Calculated properties

At the PET-MAD-S 1.6+D3(BJ) (machine-learned potential) level, Ca₂SSe in P4/mmm shows a κ_l,avg (300 K) of 14.26 W m-1 K-1, a phonon thermal conductivity κ_ph in the plane normal to c at 300 K of 15.08 W m-1 K-1, a κ_L along the c axis at 300 K of 12.62 W m-1 K-1 and a κ_l,avg (300 K, no isotope scattering) of 15.01 W m-1 K-1.

According to PET-OMAD-S (machine-learned potential), GaAlO₃ in R32 has a κ_l,avg (300 K) of 13.73 W m-1 K-1, a phonon thermal conductivity κ_ph in the plane normal to c at 300 K of 13.32 W m-1 K-1, a κ_L along the c axis at 300 K of 14.56 W m-1 K-1 and a κ_l,avg (300 K, no isotope scattering) of 13.83 W m-1 K-1.

At the r2SCAN level, Mg₃Zn₂O₅ in R3̄m (at 2 GPa) shows a κ_l,avg (300 K) of 12.05 W m-1 K-1, a phonon thermal conductivity κ_ph in the plane normal to c at 300 K of 14.11 W m-1 K-1, a κ_L along the c axis at 300 K of 7.947 W m-1 K-1 and a κ_l,avg (300 K, no isotope scattering) of 12.46 W m-1 K-1.

At the PET-OMAD-S (machine-learned potential) level, spinel magnesium orthogermanate shows a κ_l,avg (300 K) of 31.77 W m-1 K-1 and a κ_l,avg (300 K, no isotope scattering) of 33.22 W m-1 K-1.

At the r2SCAN level, Zn₄Te₃Se in P4̄3m shows a κ_l,avg (300 K) of 12.65 W m-1 K-1 and a κ_l,avg (300 K, no isotope scattering) of 13.11 W m-1 K-1.

According to r2SCAN, magnesium cyanamide (MgCN₂) in R3̄m (remark: doubtful) has a κ_l,avg (300 K) of 25.07 W m-1 K-1, a κ_L along the c axis at 300 K of 27.00 W m-1 K-1 and a κ_l,avg (300 K, no isotope scattering) of 25.98 W m-1 K-1.

According to PET-OMat-S+D3(BJ) (machine-learned potential), GaAl₂N₃ in P4/nmm (under biaxial strain of +2.4% in the (110) plane) has a κ_l,avg (300 K) of 10.90 W m-1 K-1, a phonon thermal conductivity κ_ph in the plane normal to c at 300 K of 11.87 W m-1 K-1, a κ_L along the c axis at 300 K of 8.964 W m-1 K-1 and a κ_l,avg (300 K, no isotope scattering) of 10.95 W m-1 K-1.

At the r2SCAN level, beryllium telluride (BeTe) in F4̄3m shows a κ_l,avg (300 K) of 78.46 W m-1 K-1 and a κ_l,avg (300 K, no isotope scattering) of 157.8 W m-1 K-1.

According to r2SCAN, Zn₄TeS₃ in P6₃mc has a κ_l,avg (300 K) of 15.16 W m-1 K-1, a phonon thermal conductivity κ_ph in the plane normal to c at 300 K of 14.30 W m-1 K-1, a κ_L along the c axis at 300 K of 16.87 W m-1 K-1 and a κ_l,avg (300 K, no isotope scattering) of 16.21 W m-1 K-1.

According to r2SCAN, zinc-blende ZnS (+2% axial strain in the [110] direction) has a κ_l,avg (300 K) of 32.01 W m-1 K-1 and a κ_l,avg (300 K, no isotope scattering) of 35.52 W m-1 K-1. Measurements on unstrained ZnS (zincblende, F-43m) find a thermal conductivity of 26.5 W/(m K) (273 K).

According to r2SCAN, Cs₂Na₂STe in P4mm has a κ_l,avg (300 K) of 0.749 W m-1 K-1, a phonon thermal conductivity κ_ph in the plane normal to c at 300 K of 0.845 W m-1 K-1, a κ_L along the c axis at 300 K of 0.558 W m-1 K-1 and a κ_l,avg (300 K, no isotope scattering) of 0.750 W m-1 K-1.

According to r2SCAN, normal spinel magnesium orthostannate in Fd3̄m has a κ_l,avg (300 K) of 28.80 W m-1 K-1 and a κ_l,avg (300 K, no isotope scattering) of 30.14 W m-1 K-1.

At the r2SCAN level, CuAu-ordered InGaP₂ (remark: doubtful: two programs disagree under PBEsol) shows a κ_l,avg (300 K) of 62.86 W m-1 K-1 and a κ_l,avg (300 K, no isotope scattering) of 65.20 W m-1 K-1.

At the PET-MAD-S 1.6 (machine-learned potential) level, Cd₄SeTe₃ in P4̄m2 shows a κ_l,avg (300 K) of 4.157 W m-1 K-1, a phonon thermal conductivity κ_ph in the plane normal to c at 300 K of 4.230 W m-1 K-1, a κ_L along the c axis at 300 K of 4.012 W m-1 K-1 and a κ_l,avg (300 K, no isotope scattering) of 4.221 W m-1 K-1.

According to PET-MAD-S 1.6 (machine-learned potential), BC8 silicon (+1.2% axial strain in the [111] direction) (remark: metallic, and in good metals electrons carry most of the heat; the lattice part leaves out scattering by electrons, so may be too high) has a κ_l,avg (300 K) of 36.73 W m-1 K-1, a phonon thermal conductivity κ_ph in the plane normal to c at 300 K of 36.05 W m-1 K-1, a κ_L along the c axis at 300 K of 38.07 W m-1 K-1 and a κ_l,avg (300 K, no isotope scattering) of 37.96 W m-1 K-1. When unstrained Si (Ia-3) is measured, the thermal conductivity is 20 W/(m K) (polycrystal, 300 K, measured total).

At the PET-MAD-S 1.6 (machine-learned potential) level, gallium nitride (GaN) in P4₂/mnm shows a κ_l,avg (300 K) of 126.6 W m-1 K-1, a phonon thermal conductivity κ_ph in the plane normal to c at 300 K of 113.1 W m-1 K-1, a κ_L along the c axis at 300 K of 153.6 W m-1 K-1 and a κ_l,avg (300 K, no isotope scattering) of 136.8 W m-1 K-1. Experimentally, GaN (P63mc) has a thermal conductivity of 2 W/(cm K) (approximate), a thermal conductivity of 2 W/(cm K) (single crystal, 1e+18 carriers per cm³, in the basal plane, 298 K, n-type, laser flash) and a thermal conductivity of 2 W/(cm K) (single crystal, 1e+18 carriers per cm³, along c, 298 K, n-type, laser flash).

At the r2SCAN level, diamond-cubic germanium in Fd3̄m (at 1 GPa) shows a κ_l,avg (300 K) of 63.66 W m-1 K-1 and a κ_l,avg (300 K, no isotope scattering) of 72.19 W m-1 K-1. Experimentally, Ge (diamond, Fd-3m) at ambient pressure has a thermal conductivity of 60.2 W/(m K) (300 K).

According to PET-OMAD-S (machine-learned potential), chalcopyrite BeGeAs₂ has a κ_l,avg (300 K) of 35.86 W m-1 K-1, a phonon thermal conductivity κ_ph in the plane normal to c at 300 K of 36.11 W m-1 K-1, a κ_L along the c axis at 300 K of 35.36 W m-1 K-1 and a κ_l,avg (300 K, no isotope scattering) of 37.24 W m-1 K-1.

According to PET-OMat-S (machine-learned potential), Mg2OS in Pmmn (at 6 GPa) has a κ_l,avg (300 K) of 11.79 W m-1 K-1 and a κ_l,avg (300 K, no isotope scattering) of 12.26 W m-1 K-1.

At the r2SCAN level, AlGaN₂ in P4̄m2 (superlattice with a 3 + 3 repeat) shows a κ_l,avg (300 K) of 102.6 W m-1 K-1, a phonon thermal conductivity κ_ph in the plane normal to c at 300 K of 125.8 W m-1 K-1, a κ_L along the c axis at 300 K of 56.15 W m-1 K-1 and a κ_l,avg (300 K, no isotope scattering) of 112.2 W m-1 K-1.

According to r2SCAN, lithium hexafluorohafnate (Li₂HfF₆) in P3̄1m has a κ_l,avg (300 K) of 3.782 W m-1 K-1, a phonon thermal conductivity κ_ph in the plane normal to c at 300 K of 3.449 W m-1 K-1 and a κ_l,avg (300 K, no isotope scattering) of 3.788 W m-1 K-1.

According to r2SCAN, Sc₂InAlN₄ in R3m (remark: doubtful) has a κ_l,avg (300 K) of 7.501 W m-1 K-1, a phonon thermal conductivity κ_ph in the plane normal to c at 300 K of 8.751 W m-1 K-1, a κ_L along the c axis at 300 K of 5.001 W m-1 K-1 and a κ_l,avg (300 K, no isotope scattering) of 7.505 W m-1 K-1.

According to PET-MAD-S 1.6 (machine-learned potential), BeZnSe₂ in Pmn2₁ has a κ_l,avg (300 K) of 18.81 W m-1 K-1 and a κ_l,avg (300 K, no isotope scattering) of 20.33 W m-1 K-1.

At the r2SCAN level, Zn₆SeS₅ in P31m shows a κ_l,avg (300 K) of 21.90 W m-1 K-1, a phonon thermal conductivity κ_ph in the plane normal to c at 300 K of 21.70 W m-1 K-1, a κ_L along the c axis at 300 K of 22.29 W m-1 K-1 and a κ_l,avg (300 K, no isotope scattering) of 23.39 W m-1 K-1.

According to r2SCAN, Mg2HgZnS4 in R3m (remark: doubtful) has a κ_l,avg (300 K) of 3.797 W m-1 K-1 and a κ_l,avg (300 K, no isotope scattering) of 3.908 W m-1 K-1.

At the r2SCAN level, RbLaSe₂ in P3̄m1 shows a κ_l,avg (300 K) of 2.168 W m-1 K-1, a phonon thermal conductivity κ_ph in the plane normal to c at 300 K of 2.639 W m-1 K-1, a κ_L along the c axis at 300 K of 1.227 W m-1 K-1 and a κ_l,avg (300 K, no isotope scattering) of 2.185 W m-1 K-1.

At the PBEsol level, Hg3CdS4 in P-43m (remark: doubtful) shows a κ_l,avg (300 K) of 1.215 W m-1 K-1 and a κ_l,avg (300 K, no isotope scattering) of 1.222 W m-1 K-1.

According to r2SCAN, K₄ZnSb₂ in R3̄m has a κ_l,avg (300 K) of 0.911 W m-1 K-1, a phonon thermal conductivity κ_ph in the plane normal to c at 300 K of 0.965 W m-1 K-1, a κ_L along the c axis at 300 K of 0.802 W m-1 K-1 and a κ_l,avg (300 K, no isotope scattering) of 0.913 W m-1 K-1.

According to PET-OMat-S (machine-learned potential), In₂Al₃N₅ in R3m has a κ_l,avg (300 K) of 66.56 W m-1 K-1, a phonon thermal conductivity κ_ph in the plane normal to c at 300 K of 80.44 W m-1 K-1, a κ_L along the c axis at 300 K of 38.81 W m-1 K-1 and a κ_l,avg (300 K, no isotope scattering) of 67.07 W m-1 K-1.

According to PBEsol, lithium hexafluorotitanate (Li₂TiF₆) in P3̄1m (remark: doubtful: two programs disagree under PBEsol) has a κ_l,avg (300 K) of 3.317 W m-1 K-1, a phonon thermal conductivity κ_ph in the plane normal to c at 300 K of 2.783 W m-1 K-1, a κ_L along the c axis at 300 K of 4.385 W m-1 K-1 and a κ_l,avg (300 K, no isotope scattering) of 3.328 W m-1 K-1.

According to r2SCAN, Li₃LaP₂ in P3̄m1 has a κ_l,avg (300 K) of 3.826 W m-1 K-1, a phonon thermal conductivity κ_ph in the plane normal to c at 300 K of 3.854 W m-1 K-1, a κ_L along the c axis at 300 K of 3.770 W m-1 K-1 and a κ_l,avg (300 K, no isotope scattering) of 3.855 W m-1 K-1.

According to PET-MAD-S 1.6 (machine-learned potential), PbGe in P63mc (remark: metallic, and in good metals electrons carry most of the heat; the lattice part leaves out scattering by electrons, so may be too high) has a κ_l,avg (300 K) of 18.14 W m-1 K-1, a phonon thermal conductivity κ_ph in the plane normal to c at 300 K of 18.78 W m-1 K-1, a κ_L along the c axis at 300 K of 16.85 W m-1 K-1 and a κ_l,avg (300 K, no isotope scattering) of 18.54 W m-1 K-1.